formula & space group & system & method & remark & result & expt. \\
\hline
orthorhombic HfSH$_2$ & Pmn2$_1$, no. 31 & - & DFT-HSE06 & - & cell volume per atom 10.9 Å³/atom & - \\
orthorhombic Cu$_2$SiS$_2$Se & Imm2, no. 44 & - & DFT-HSE06 & - & cell volume per atom 18.9 Å³/atom & - \\
cubic HfPtNiZn & F$\bar{4}$3m, no. 216 & - & PET-OMat-S (machine-learned potential) & - & lowest optical phonon frequency at Γ (imaginary shown as negative) 95.09 cm-1 & - \\
cubic CsVN$_2$ & Fd$\bar{3}$m, no. 227 & - & DFT-HSE06 & - & computed VBM–CBM gap 1.25 eV & - \\
rhombohedral Sn$_3$NO$_4$F$_3$ & R3, no. 146 & at 5 GPa & DFT-r2SCAN & doubtful: two programs disagree under PBEsol & computed VBM–CBM gap 1.21 eV & - \\
hexagonal IrCu$_3$ & P$\bar{6}$m2, no. 187 & - & vdW-DF-C09 & - & heat of formation 0.09 eV atom⁻¹ & - \\
cubic ReO$_3$ & Pm$\bar{3}$m, no. 221 & at 12 GPa & SOGGA & - & computed VBM–CBM gap 0.00 eV & ReO3 (Pm-3m) at ambient pressure: band gap = 0 eV (a metal, no gap) \\
monoclinic SrSe$_4$ & C2/c, no. 15 & - & DFT-HSE06 & doubtful: this method may have relaxed the cell to another structure than the given one; without LO-TO splitting & top zone-centre optical mode 259 cm-1 & - \\
cubic Cs$_2$LiIrCl$_6$ & Fm$\bar{3}$m, no. 225 & - & DFT-PBEsol & - & static k value 25.5 & - \\
hexagonal ScAg$_2$Zn$_3$ & P6/mmm, no. 191 & - & PET-MAD-S 1.6 (machine-learned potential) & without LO-TO splitting & top zone-centre optical mode 263 cm-1 & - \\
Cd3Hg2S4Se & R3m & - & DFT-PBEsol & - & heat of formation -0.45 eV atom⁻¹ & - \\
AuZn & I41/amd & - & HISS & - & computed VBM–CBM gap 0.00 eV & AuZn (CsCl type, Pm-3m): band gap = 0 eV (a metal, no gap) \\
tetragonal ScGaAlN$_3$ & I4mm, no. 107 & at 2.5 GPa & MN12-L & - & computed VBM–CBM gap 1.58 eV & - \\
rhombohedral Ag$_2$SnSb$_2$ & R$\bar{3}$m, no. 166 & - & DFT-r2SCAN & - & D$_{calc}$ 7.800 g/cm3; ⟨d$_{NN}$⟩ 2.874 Å; unit-cell edge length a 4.206 Å; cell length c 24.09 Å; average distance from the Ag site to its 6 nearest neighbors 2.878 Å & - \\
wurtzite MgSe & P6$_3$mc, no. 186 & - & MACE-MPA-0 (machine-learned potential) & - & cell volume per atom 27.1 Å³/atom & - \\
Ni2MoWGe4Si4 & C222 & on the lattice of Ti2MoWGe4Si4 & DFT-PBEsol & doubtful: the cells may differ in a second way, such as a distortion that only some of them made, so their differences needn't come from the stated change; without LO-TO splitting & top zone-centre optical mode 337 cm-1 & - \\
AgAs3 & R-3m & - & optB88-vdW & - & cell volume per atom 20.9 Å³/atom & - \\
orthorhombic Ag$_2$SiSe$_3$ & Imm2, no. 44 & - & DFT-PBEsol & without LO-TO splitting & top zone-centre optical mode 437 cm-1 & - \\
rhombohedral Cs$_4$ZnSb$_2$ & R$\bar{3}$m, no. 166 & - & DFT-HSE06 & without LO-TO splitting & top zone-centre optical mode 274 cm-1 & - \\
orthorhombic YNi$_4$Ge & Cmmm, no. 65 & - & DFT-HSE06 & - & Debye temperature (elastic) 403.8 K & - \\
rhombohedral RbIrSe$_2$ & R$\bar{3}$m, no. 166 & on the lattice of KIrSe2 & DFT-r2SCAN & - & lowest optical phonon frequency at Γ (imaginary shown as negative) 85.55 cm-1 & - \\
monoclinic Fe$_2$CoPd$_3$ & P2/m, no. 10 & - & DFT-PBEsol & - & heat of formation 0.00 eV atom⁻¹ & - \\
hexagonal Cd$_2$MgS$_3$ & P6$_3$mc, no. 186 & - & GW (G₀W₀@r²SCAN) & - & computed VBM–CBM gap 2.96 eV & - \\
tetragonal SrHfCoAs$_2$ & I$\bar{4}$m2, no. 119 & - & DFT-PBEsol & - & bulk modulus B$_0$ 71 GPa & - \\
WRuAl & P3112 & on the lattice of WCuAl & HISS+SOC & - & computed VBM–CBM gap 0.00 eV & - \\
orthorhombic Ta$_2$ZrN$_3$ & Ima2, no. 46 & - & DFT-r2SCAN & - & cell volume per atom 12.0 Å³/atom & - \\
cubic ReSTe & F$\bar{4}$3m, no. 216 & - & DFT-HSE06 & - & cell volume per atom 21.3 Å³/atom & volume = 21.19 Å³/atom (diffraction) \\
cubic Ba$_2$AlTaO$_6$ & Fm$\bar{3}$m, no. 225 & - & DFT-HSE06 & - & computed VBM–CBM gap 4.78 eV & - \\
tetragonal Ni$_7$Al & I4/mmm, no. 139 & -1.5% biaxial strain in the (100) plane & DFT-HSE06 & - & near-Fermi-level density of states (DOS, window half-width ≈ 0.2 eV) 0.274 states/eV per atom; spin polarization around the Fermi energy -8.30 %; maximum local spin moment 0.975 μB & - \\
monoclinic Au$_2$HgSnTeSe$_3$ & Cm, no. 8 & - & DFT-r2SCAN & - & average distance from the Au site to its 4 nearest neighbors 2.754 Å & - \\
rhombohedral Li$_2$MgZnH$_6$ & R3, no. 146 & - & r²SCANh & - & computed VBM–CBM gap 3.54 eV & - \\
MgLaYAl & F-43m & - & DFT-PBEsol & without LO-TO splitting & top zone-centre optical mode 221 cm-1 & - \\